* orthorhombic Ba2Au4ZnGaIn2 (C222): HSE06 electronic density of states near the Fermi level (within about 0.4 eV) 0.481 states/eV per atom, alloy formation enthalpy from the I-4m2 parent compounds BaAu2ZnIn and BaAu2GaIn 2.587 meV/atom
* Cu3ZnAl2 (P4/mmm): GAM lowest zone-center optical phonon frequency (negative if imaginary) 125.0 1/cm
* tetragonal ScPt3Al2 (P4/mmm): OFR2 electronic density of states near the Fermi level (within about 0.2 eV) 0.405 states/eV per atom
* orthorhombic NbMo5PtCu (Pmm2): AM05 calculated E_gap 0.00 eV
* monoclinic Hf2Se3Te (Cm), at 4 GPa: rVV10 average volume per atom 24.9 Å³ per atom
* YScGa2 (Amm2): SevenNet-0 (machine-learned potential) K_0 67 GPa
* Mg4HgSe2Te3 (Imm2): r2SCAN+rVV10 E_f -1.00 eV per atom
* tetragonal PtCu2In (P4/mmm): r2SCAN average volume per atom 14.6 Å³ per atom
* cubic ErInCu4 (F-43m), on the lattice of ErAuCu4: LDA+U net magnetic moment μ 0.50 μB/atom
* Ti5Ir (Cmmm): PBEsol (remark: without LO-TO splitting) ω_max(Γ) 277 1/cm
* orthorhombic MgHgZnTe3 (Pmm2): PET-OMat-S (machine-learned potential) (remark: without LO-TO splitting) ω_max(Γ) 279 1/cm
* orthorhombic SrBr2 (Pnma): r2SCAN average volume per atom 35.2 Å³ per atom; vs experiment: volume 37.65 Å³/atom (diffraction)
* monoclinic TlAlS2 (C2/c): r2SCAN ρ 4.779 g/cc, mean distance to the closest neighbouring atom 2.457 Å, a-axis length 9.893 Å, b 8.561 Å, lattice constant c 5.974 Å, angle β between the conventional lattice vectors a and c 125.7 deg
* CaPdH6 (R-3m): PET-MAD-S 1.6 (machine-learned potential) K_0 43 GPa
* tetragonal InAlN2 (P-4m2): PBEsol average volume per atom 12.7 Å³ per atom
* monoclinic In4Se5S (Cm), -2.4% uniaxial strain along [010]: rVV10 strain energy per atom 3.715 meV/atom, σ (uniaxial, tension positive) -1.905 GPa
* MgZn2Te3 (P-4m2): HISS+SOC calculated E_gap 2.50 eV
* InCu2PSe4 (I-42m): PET-MAD-S 1.6+D3(BJ) (machine-learned potential) E_f -0.17 eV per atom
* trigonal GeSi2 (P-3m1), +1.5% biaxial strain in the (0001) plane: SCAN+rVV10 average volume per atom 21.1 Å³ per atom
* cubic Mo7Ge (Pm-3): MACE-MPA-0 (machine-learned potential) G_VRH 76.53 GPa, Young's modulus (Voigt–Reuss–Hill average) 209.8 GPa, elastic stiffness c11 421.6 GPa, elastic stiffness c12 194.3 GPa, elastic stiffness c44 58.45 GPa, VRH Poisson's ratio 0.370
* Ga2TeSe (P4mm): HSE06 electronic density of states near the Fermi level (within about 0.2 eV) 0.316 states/eV per atom, avg. Fermi velocity v_F 10.06 10⁵ m/s, G_VRH 24.83 GPa, Young's modulus (Voigt–Reuss–Hill average) 63.42 GPa, elastic stiffness c11 126.0 GPa, elastic stiffness c12 38.36 GPa
* Ta2ZrN3 (Ima2): PET-OMat-S (machine-learned potential) average volume per atom 12.1 Å³ per atom
* cubic MgHfCu4 (F-43m): HSE06 electronic density of states near the Fermi level (within about 0.2 eV) 0.271 states/eV per atom, G_VRH 58.34 GPa, Young's modulus (Voigt–Reuss–Hill average) 149.9 GPa, elastic stiffness c11 180.1 GPa, elastic stiffness c12 84.17 GPa, elastic stiffness c44 66.50 GPa
* tetragonal YAlN2 (I-42d): MACE-MPA-0 (machine-learned potential) E_f -1.36 eV per atom
* tetragonal GaAl4N5 (I4/m): PET-OMAD-S (machine-learned potential) K_0 259 GPa
* monoclinic VNi5 (C2/m), +1% uniaxial strain along [001]: r2SCAN electronic density of states near the Fermi level (within about 0.2 eV) 0.994 states/eV per atom
* orthorhombic LaYMo2N6 (Amm2), -2.25% biaxial strain in the (010) plane: r2SCAN (remark: doubtful) low-frequency dielectric constant 26.5
* trigonal Pb2GeSn (P3m1), -0.8% biaxial strain in the (0001) plane: r2SCAN (0001) out-of-plane strain 0.445 %
* tetragonal Sc4HfNbCo6 (I4/mmm): SevenNet-0 (machine-learned potential) lowest zone-center optical phonon frequency (negative if imaginary) 20.76 1/cm
* tetragonal Ti2Ag (I4/mmm), -0.5% uniaxial strain along [001]: r2SCAN electronic density of states near the Fermi level (within about 0.2 eV) 0.568 states/eV per atom, avg. Fermi velocity v_F 3.773 10⁵ m/s, strain energy per atom -0.030 meV/atom, σ (uniaxial, tension positive) -0.269 GPa
* tetragonal TiWSi (P4/nmm): MVS electronic density of states near the Fermi level (within about 0.2 eV) 0.627 states/eV per atom
* orthorhombic NbGa (Cmcm): r2SCAN bulk resistivity at room temperature 22.0 uOhm cm